First-principles data

GeNiZn in #47 by SevenNet-0 (machine-learned potential) (remark: without LO-TO splitting) → highest zone-center phonon 298 cm⁻¹
CsRbH2S2 in Pm, -0.75% biaxial strain in the (100) plane by PET-OMat-S (machine-learned potential) (remark: without LO-TO splitting) → highest zone-center phonon 2598 cm⁻¹
AlAsB<sub>3</sub>N<sub>3</sub> in #38, at 1.5 GPa by r2SCAN (remark: without LO-TO splitting) → highest zone-center phonon 1247 cm⁻¹
CaN<sub>2</sub>Si in #122 by r2SCAN (remark: without LO-TO splitting) → highest zone-center phonon 927 cm⁻¹
tetragonal O<sub>3</sub>SrTi in #140, +3.6% shear strain between [110] and [001] by PBEsol (remark: without LO-TO splitting) → highest zone-center phonon 818 cm⁻¹; vs measured: unstrained O3SrTi (cubic perovskite, Pm-3m): highest zone-centre phonon 546 cm⁻¹ (earlier experimental reports)
Cd<sub>3</sub>Fe<sub>2</sub>Ru in #123 by r2SCAN (remark: without LO-TO splitting) → highest zone-center phonon 198 cm⁻¹
Cl<sub>6</sub>Cs<sub>2</sub>CuIn in #225 by HSE06 (remark: without LO-TO splitting) → highest zone-center phonon 267 cm⁻¹
TeSe3O in P1, +1% biaxial strain in the (010) plane by HSE06 (remark: without LO-TO splitting) → highest zone-center phonon 752 cm⁻¹